Simulation summary

[r2SCAN+rVV10] ordered AgGaTe1.5S0.5 (210) surface in C2: specific surface energy = 0.47 J m-2
[Meep, on r2SCAN] In3Ni4Ca2 in Cmce: wire-grid extinction ratio (ER) at λ = 365 nm = 21.8 dB, wire-grid transmission for the passed polarisation at 365 nm = 64 %
[Boltzmann equation in r2SCAN+U] VZrO4 in P2/c (remark: without scattering by spins): maximum-to-minimum directional phonon thermal conductivity ratio at room temperature from r²SCAN+U = 1.74, smallest principal value of the r2SCAN+U lattice thermal conductivity tensor at room temperature = 6.12 W/m-K, Tr(κ_ph)/3 at room temperature from the phonon Boltzmann equation at the r2SCAN+U level = 8.71 W/m-K
[r2SCAN+rVV10] VZn2O4 in P4122: calculated density = 5.57 g/cm^3, E_hull (compound itself excluded from the hull) = 17 meV atom⁻¹, E_coh = 4.90 eV per atom; vs observed: VZn2O4 (Fd-3m): density = 5200 kg/m³
[DFT-r2SCAN] enargite (Cu3AsS4): magnetic moment = 0.00 Bohr magnetons per atom
[DFT-r2SCAN] RuNbB in Pmma: width of the spectral range with hyperbolic behavior = 0.00 eV, C* = 1, perceptual lightness L* = 80, CIE a* = 1, b* color value (+ yellow, − blue) = 0.0, E_p,mid/E_p,max of the three principal plasma energies = 0.54
[DFT-r2SCAN] Al2Ca4Si2O11 in Cc: V/N = 10.8 Å³/atom
[the Boltzmann equation for a metal (on r2SCAN's electron-phonon coupling, with PBEsol's spin-orbit correction)] Sc3PtZn2 in P-3m1: electronic mean free path ℓ at room temperature from r²SCAN, with any spin–orbit coupling correction included = 3.1 nm, r2SCAN electron-phonon resistivity at room temperature, SOC-corrected where applicable = 50.16 μΩ·cm, r2SCAN square-wire resistivity ρ (w = 8 nm, T = 300 K, any SOC correction included) = 61.8 μΩ·cm, r2SCAN Drude scattering time τ of electrons at room temperature, including any SOC correction = 6.6 fs, maximum-to-minimum directional resistivity ratio from r2SCAN with any spin-orbit coupling correction = 1.39, ρ_ph(300 K) along the best-conducting direction (r2SCAN, SOC-corrected where applicable) = 45.46 μΩ·cm
[r2SCAN+rVV10] ordered Mg0.25Cd0.75Se in I-42m, temperature: 300: lattice contribution to the c-axis thermal conductivity at room temperature from Boltzmann transport theory at the r2SCAN level = 4.28 W/m-K
[DFT-r2SCAN] CrSb2S4Br in C2/m: compression modulus = 29 GPa
[DFT-r2SCAN] Cr2MgSe4 in C2/m: V/N = 20.9 Å³/atom
[DFT-r2SCAN] SnCs2Se3 in C2/m: phonon thermal conductivity κ_ph in the direction where it is highest, from the Boltzmann equation with r2SCAN at room temperature = 0.34 W/m-K
[r2SCAN+rVV10] chalcopyrite SnZnAs2 (101) surface (remark: may be polar): specific surface energy = 0.93 J m-2
[r2SCANh] InCu2Se3 in Cc: computed electronic band gap = 0.00 eV
[DFT-r2SCAN] Hg2BaO3 in Immm: calculated density = 9.61 g/cm^3, E_hull (compound itself excluded from the hull) = 175 meV atom⁻¹, E_coh = 3.06 eV per atom, density of states at the Fermi energy = 0.18 per eV per atom
[DFT-HSE06] IrFeO4 in I41md: computed direct band gap = 0.71 eV
[DFT-r2SCAN] Mn2BaP2 in I4/mmm: calculated density = 4.82 g/cm^3, E_hull (compound itself excluded from the hull) = -225 meV atom⁻¹, E_coh = 4.10 eV per atom
[DFT-HSE06] cubic GaN: computed electronic band gap = 3.05 eV; vs observed: band gap = 3.3 eV (cubic)
[DFT (LDA)] LiTi3Te6 in P-31m: computed electronic band gap = 0.00 eV
[r2SCAN+rVV10] Zn2Ba2Sb3 in C2/m: compression modulus = 42 GPa
[r2SCAN+rVV10] ordered Hg0.2Cd0.8Te in R3m: phonon thermal conductivity κ_ph in the direction where it is highest, from the Boltzmann equation with r2SCAN at room temperature = 1.56 W/m-K
[DFT-HSE06] BaC4O4 in I4/mcm: computed direct band gap = 4.26 eV
[DFT-r2SCAN] Zn3Rb2O4 in C2/c: Fröhlich α_e = 1.68, large electron polaron binding energy = 81.8 meV, Fröhlich polaron mass for electrons = 0.413 m_0, mode-averaged longitudinal polar-optical phonon energy = 48 meV, electronic dielectric constant used for the polaron calculation = 3.60, static dielectric constant ε_0 in the Fröhlich polaron model = 9.6
[DFT-r2SCAN] Hf2CuSi4 in Cmcm, (061) surface: electron work function = 4.62 eV
[r2SCAN+rVV10] Sn2OF5 in P-1, no spin: V/N = 14.0 Å³/atom; vs observed: Sn2OF5 (C2/m): volume = 14.19 Å³/atom (293 K, diffraction)
[an optimally tuned hybrid (PBE-based, with a spin-orbit correction)] Sr4As2O in I4/mmm: computed lowest direct band gap minus fundamental band gap from the optimally tuned hybrid = 0.07 eV
[DFT-r2SCAN] Hf4Sc3N8 (001) surface in C2/m: specific surface energy = 1.36 J m-2
[Boltzmann equation in r2SCAN] Ga2RaO4 in P63: relative coherence contribution to the lattice thermal conductivity at room temperature (BTE, r2SCAN) = 50.25 %, mean phonon Γ/ω (r2SCAN, 300 K) = 4.7 %
[DFT-r2SCAN] SnHf3O8 (111) surface in P1: specific surface energy = 1.48 J m-2
[DFT-r2SCAN] IrSc3O6 in R-3: magnetic moment = 0.00 Bohr magnetons per atom
[DFT-r2SCAN] CdBaO2 (102) surface in Pnma: specific surface energy = 0.83 J m-2
[DFT-HSE06] SnScCuS3 in Pnma: V/N = 19.7 Å³/atom